DFT results

Compound & Space group & System & Method & Remark & Result & lab value \\
\hline
hexagonal francium lutetium oxide FrLuO$_2$ & P6$_3$/mmc & - & PBEsol & - & min. optical phonon freq. at Γ (imag. as negative) 33.14 cm-1; mean electronic dielectric constant ε$_∞$ 4.642; static refractive index n(0) averaged over directions 2.155; optical birefringence (extraordinary minus ordinary) -0.075 & - \\
monoclinic Ga$_4$SiO$_8$ & C2/m & ε$_{biax}$ = +3% in the (001) plane & HSE06 & - & calculated lowest direct band-gap energy E$_{dir}$ 4.146 eV & - \\
hexagonal Zr$_4$InB$_2$Se & P$\bar{6}$m2 & - & LDA & - & volume 18 Å³ per atom & - \\
trigonal InAl$_3$P$_3$As & P3m1 & - & r2SCAN+D3(BJ) & - & volume 22 Å³ per atom & - \\
SrInAlGe2 & P3m1 & - & HSE06 & - & calculated VBM–CBM gap 0.0 eV & - \\
hexagonal Hf$_3$NbC$_2$N$_2$ & P$\bar{6}$m2 & lattice fixed to that of Hf$_3$ZrC$_2$N$_2$ & HSE06 & - & density of electronic states g(E) within roughly 0.2 eV on either side of the Fermi level 0.192 states/eV per atom & - \\
tetragonal copper mercury gallium sulfide CuHg$_2$GaS$_4$ & I$\bar{4}$2m & - & r2SCAN0+SOC & - & volume 22 Å³ per atom & - \\
LaLu3N2Se2F2 & Cm & +1% biaxial strain in the (010) plane & PBEsol & - & energy relative to the unstrained structure 1.474 meV/atom; average in-plane stress (σ$_{xx}$ + σ$_{yy}$)/2 (tensile > 0) 1.253 GPa & - \\
tetragonal PdS (palladium monosulfide) & P4$_2$/mmc & - & r2SCAN & - & volume 19 Å³ per atom & PdS (P42/m): volume = 17.07 Å³/atom (diffraction) \\
rhombohedral manganese nickel fluoride MnNiF$_6$ & R$\bar{3}$ & - & HSE06 & - & magnetic moment 0.6 μB/atom & saturation moment per atom = 0.569 μB (LiSbF6 type, 4.2 K, magnetization vs 1/H) \\
orthorhombic scandium gallium aluminum nitride ScGa$_2$AlN$_4$ & Pmm2 & - & PBEsol & - & v$_t$ (polycrystal) 3.989 km/s; Debye temperature (elastic) 583.5 K & - \\
orthorhombic Au-Zn-Al compound Au$_3$Zn$_2$Al & Cmmm & at a pressure of 5 GPa & HSE06 & without LO-TO splitting & maximum zone-center phonon frequency (no LO-TO splitting) 266 cm-1 & - \\
Ru2CuAl3 & P4/mmm & - & LDA & - & min. optical phonon freq. at Γ (imag. as negative) 121.7 cm-1 & - \\
triclinic Cd$_2$SiGePAs$_3$ & P1 & - & LDA & doubtful: it includes the strain energy of another functional's geometry & formation enthalpy -0.1 eV per atom & - \\
rhombohedral beryllium mercury zinc telluride Be$_2$Hg$_2$Zn$_3$Te$_7$ & R3m & - & PBEsol & - & min. optical phonon freq. at Γ (imag. as negative) 16.77 cm-1 & - \\
orthorhombic tantalum vanadium iridium oxide TaVIr$_2$O$_8$ & Immm & - & r2SCAN & - & density of electronic states g(E) within roughly 0.4 eV on either side of the Fermi level 0.308 states/eV per atom; spin polarization P close to the Fermi level 25.91 %; maximum spin magnetic moment on a single atom 1.074 μ_B & - \\
Rb2MgSiSe4 & I-42m & - & MACE-MPA-0 (machine-learned potential) & - & c$_{11}$ 29.89 GPa; c$_{12}$ 11.64 GPa; c$_{13}$ 7.50 GPa; c$_{33}$ 66.92 GPa; c$_{44}$ -16.65 GPa & - \\
trigonal scandium tin telluride ScSnTe$_3$ & P$\bar{3}$1m & - & PET-OMat-S+D3(BJ) (machine-learned potential) & - & min. optical phonon freq. at Γ (imag. as negative) 37.10 cm-1 & - \\
orthorhombic SrCaIr$_2$Fe$_2$Ge$_4$ & C222 & - & LDA & - & density of electronic states g(E) within roughly 0.4 eV on either side of the Fermi level 0.794 states/eV per atom; spin polarization P close to the Fermi level -45.09 %; maximum spin magnetic moment on a single atom 1.092 μ_B & - \\
Ti3Mo3Ge2Si & P-62m & -1% uniaxial strain along [0001] & mBEEF & - & volume 15 Å³ per atom & - \\
PtLiZn & I4mm & - & SCAN & - & formation enthalpy -0.6 eV per atom & - \\
monoclinic CdZn$_2$HgSeTe$_3$ & Cm & ε$_{biax}$ = +2% in the (001) plane & HSE06 & - & longest Te–neighbour distance in the first coordination sphere 2.831 angstrom; (001) out-of-plane strain -2.432 % & - \\
orthorhombic In$_2$SeMoO$_8$ & Cmmm & - & HISS & - & volume 11 Å³ per atom & - \\
orthorhombic Ga$_3$InP$_3$Sb & Amm2 & - & vdW-DF2 & - & formation enthalpy -0.3 eV per atom & - \\